Comparing methods with experiment: volume

C14H14O2S2 (P-1)
- calculated, r2SCAN+rVV10: 9.67 Å³/atom
- lab: 10.43 Å³/atom (298 K, diffraction)

GdNi5 (P6/mmm)
- calculated, MACE-MPA-0 (machine-learned potential): 13.77 Å³/atom
- calculated, PET-OMat-S (machine-learned potential): 13.63 Å³/atom
- calculated, r²SCAN: 13.35 Å³/atom
- calculated, SevenNet-l3i5 (machine-learned potential): 13.64 Å³/atom
- calculated, SevenNet-0 (machine-learned potential): 13.62 Å³/atom
- calculated, PBEsol: 13.11 Å³/atom
- lab: 13.79 Å³/atom (diffraction)
- lab: 13.76 Å³/atom (diffraction)

Ag2SO4 (Fddd)
- calculated, r2SCAN+rVV10: 12.96 Å³/atom
- calculated, LDA: 12.8 Å³/atom
- lab: 13.40 Å³/atom (diffraction)

C6H18FeHgN4S5Sb2 (P-1)
- calculated, r2SCAN+rVV10: 11.6 Å³/atom
- lab: 11.86 Å³/atom (296 K, diffraction)

rhombohedral Bi2Se3 (R-3m)
- calculated, PBEsol: 28.27 Å³/atom
- calculated, r2SCAN+rVV10: 29.09 Å³/atom
- calculated, LDA: 27.25 Å³/atom
- calculated, GFN1-xTB (tight binding): 25.68 Å³/atom
- calculated, HSE06+D3: 29.11 Å³/atom
- calculated, PET-OMat-S+D3(BJ) (machine-learned potential): 28.35 Å³/atom
- calculated, r²SCAN: 30.26 Å³/atom
- calculated, revPBE+D3(BJ): 27.42 Å³/atom
- lab: 28.38 Å³/atom (diffraction)

VF4 (P21/c)
- calculated, vdW-DF2: 13.09 Å³/atom
- calculated, r²SCAN: 12.76 Å³/atom
- calculated, r2SCAN+rVV10: 12.05 Å³/atom
- calculated, r2SCAN+U+rVV10: 12.06 Å³/atom
- calculated, r2SCAN+U: 12.77 Å³/atom
- calculated, PBE+D3(BJ): 13.09 Å³/atom
- calculated, r2SCANh: 12.76 Å³/atom
- calculated, rVV10: 12.57 Å³/atom
- lab: 12.83 Å³/atom (diffraction)

C4H18Cl6Hg3N2O2S2 (P-1)
- calculated, r2SCAN+rVV10: 12.43 Å³/atom
- lab: 12.81 Å³/atom (193 K, diffraction)

Ni5SnO4(BO3)2 (Pnma)
- calculated, r2SCAN+U: 9.73 Å³/atom
- lab: 9.66 Å³/atom (diffraction)